Simulation summary

| Crystal | Symmetry | Method | Remark | K_0 [GPa] | expt. |
|---|---|---|---|---|---|
| tetragonal perovskite SnTiO3 | P4mm | rVV10 | - | 72 | SnTiO3 (R-3): bulk modulus 23 GPa (synchrotron powder diffraction in a diamond anvil cell to 19 GPa) |
| Ba2CaRuO6 | Fm-3m, No. 225 | r²SCAN | not the ground state | 123 | - |
| Hf3N | P6322, No. 182 | PET-MAD-S 1.6 (machine-learned potential) | - | 146 | - |
| La2Y3Bi4Sb | Imm2 | MACE-MPA-0 (machine-learned potential) | - | 49 | - |
| As4SO3 | P1 | r²SCAN+D3(BJ) | - | 25 | - |
| Zr6RuSe2 | P-62m, No. 189 | GGA-PBEsol | - | 133 | - |
| Ca3AlO | Pm-3m | r²SCAN | - | 55 | - |
| CaLu2O4 | Cmcm, No. 63 | MACE-MPA-0 (machine-learned potential) | - | 132 | - |
| Ag7Cu3 | P4/mmm, No. 123 | GGA-PBEsol | - | 129 | - |
| Mn4ZnGaC2 | P-6m2, No. 187 | r²SCAN | doubtful | 142 | - |
| Zr2Co2Al | Immm, No. 71 | GGA-PBEsol | - | 158 | - |
| Nb2Cr3C2 | C2/m, No. 12 | GGA-PBEsol | - | 294 | - |
| WPd8 | I4/mmm, No. 139 | EAM (force field) | - | 167 | - |
| TaNbAs2 | Pc, No. 7 | PET-MAD-S 1.6 (machine-learned potential) | - | 157 | - |
| La5ScAs2S | Cm, No. 8 | GGA-PBEsol | - | 48 | - |
| RbAgO2 | Cmcm, No. 63 | MACE-MPA-0 (machine-learned potential) | - | 34 | - |
| Sc5PBiAs3 | Imm2 | PET-OMat-S (machine-learned potential) | - | 78 | - |
| Zr3MoW | Cmcm, No. 63 | PET-MAD-S 1.6 (machine-learned potential) | - | 92 | - |
| Cd8O2Se5S | P1, No. 1 | SevenNet-l3i5+D3(BJ) (machine-learned potential) | - | 60 | - |
| MgZn3Ga2P2N8 | P1, No. 1 | HSE | - | 191 | - |
| Ti3AlCu12 | Fmm2, No. 42 | PET-MAD-S 1.6 (machine-learned potential) | - | 137 | - |
| MgCuP | P63/mmc, No. 194 | HSE03 | - | 87 | - |
| La3In2Ga2 | C2/m, No. 12 | GGA-PBEsol | - | 55 | - |
| RbLiH2Cl4 | I222 | PBEsol+D3 | - | 17 | - |